First-principles data

PBEsol+D3(BJ) predicts that CaZn2P2 [P-3m1] (-1% biaxial strain in the (0001) plane) has a volume of 17.5 Å³ per atom. Measurements on unstrained CaZn2P2 (P-3m1) find a volume of 19.31 Å³/atom (diffraction). PET-OMAD-S (machine-learned potential) gives W₆ZnSiSe₆ [P6̄] a volume of 18.4 Å³ per atom.